Computed values

Compound & Space group & Case & experiment & Functional & Remark & Cell volume per atom [Å³ per atom] \\
\hline
Cd₅SSe₂Te₂ & R3m & - & - & rVV10 & - & 31.7 \\
cubic lanthanum iron oxide & - & - & LaFeO3 (Pnma): volume 12.11 Å³/atom (diffraction) & DFT (PBEsol) & doubtful & 11.0 \\
gallium orthoniobate & P2/c & - & GaNbO4 (C2): volume 12.59 Å³/atom (diffraction) & r2SCAN meta-GGA & - & 10.6 \\
Lu₂Al₂GaN₅ & R3̄m & -3.6% uniaxial strain parallel to [11̄00] & - & r2SCAN meta-GGA & - & 10.4 \\
HfReSn₂S₈ & C2/m & - & - & r2SCAN+D3(BJ) & - & 22.4 \\
AgNi₃Al₄ & Cmmm & - & - & r2SCAN meta-GGA & - & 12.8 \\
calcite calcium carbonate & R3̄c & - & volume 12.26 Å³/atom (diffraction) & DFT (PBEsol) & - & 12.2 \\
ZnZrIrNi & F4̄3m & - & - & r2SCAN meta-GGA & - & 15.0 \\
HfPt2Si2 & I4/mmm & - & - & r2SCAN+rVV10 & - & 15.8 \\
WPd₃ & I4/mmm & - & - & EAM (force field) & - & 15.7 \\
CsKTe & P42/mmc & - & - & SG4 & - & 52.0 \\
CuGa₃As₂Te₂ & P4̄m2 & under biaxial strain of +0.5% in the (110) plane & - & r2SCAN meta-GGA & - & 25.1 \\
caesium hydride & R3m & - & CsH (Fm-3m): volume 32.40 Å³/atom (diffraction) & BLYP & - & 35.6 \\
SrAg₂Te₂ & P3̄m1 & - & - & rSCAN & - & 29.4 \\
N2H8AtCl & F-43m & - & - & DFT (PBEsol) & - & 11.7 \\
Mg₄ZnS₂Se₃ & Imm2 & under biaxial strain of +1.5% in the (001) plane & - & PET-MAD-S 1.6 (machine-learned potential) & - & 24.3 \\
NaGeP & P3m1 & - & - & r2SCAN-L & - & 21.7 \\
SiSSe & C2/m & under biaxial strain of -3% in the (001) plane & - & r2SCAN+D3(BJ) & - & 24.8 \\
2H-AuAlO2 & P63/mmc & - & - & SG4 & - & 11.0 \\
Si₄GeC₃ & P4̄3m & under biaxial strain of -1.6% in the (001) plane & - & DFT (PBEsol) & - & 12.3 \\
LaSc₂H₃At₆ & Cm & - & - & r2SCAN+D3(BJ) & - & 27.7 \\
rock-salt tantalum(IV) carbide & Fm3̄m & - & volume 11.04 Å³/atom (diffraction) & SCAN & - & 11.0 \\
CdSb2 & I4122 & -0.75% biaxial strain in the (110) plane & - & DFT (PBEsol) & - & 30.3 \\
RbNaMg₂As₂ & P4mm & - & - & r2SCAN meta-GGA & - & 27.0 \\